PBE run on ordered Hf₀.₅Ti₀.₅O₂ (space group I4̄m2) (remark: doubtful: it includes the strain energy of another functional's geometry) finished: formation energy = -3.3 eV/atom [measured: HfTiO4 (orthorhombic alpha-PbO2 type, disordered, Pbcn): formation enthalpy = -2034 kJ/mol (powder, 298 K, oxide-melt solution calorimetry with tabulated oxide enthalpies)]
HSE06 run on Bi2ScSbSe2Te4, sheet, +6% biaxial strain in its plane (remark: doubtful) finished: ionization potential = 6.2 eV
MACE-MPA-0 (machine-learned potential) run on ordered PtGe₀.₅Si₀.₅ (space group Pmc2₁) finished: shear modulus (Hill average) = 52.45 GPa, Young's modulus (Hill average) = 142.4 GPa
PBE run on CoFe₂MnPd₂ (space group P2/m), on the lattice of MnFe2CoNi2 finished: mean distance to the nearest neighbour = 2.405 Å, mean distance from the Pd site to its 13 nearest neighbours = 2.624 Å
PW91 run on B₄CoFe₂Ni (space group Pm), +2% biaxial strain in the (001) plane finished: density of states within about 0.2 eV of the Fermi level = 0.556 states/eV per atom
PBE+U run on Ba₃MnO₅ (space group I4/mcm) finished: magnetic moment = 0.0 μB/atom
LDA run on AlSb finished: birefringence (extraordinary less ordinary index) = 0.000
PBE+rVV10L run on MoTe₂, 2D sheet (remark: doubtful: it includes the strain energy of another functional's geometry) finished: formation energy = -0.2 eV/atom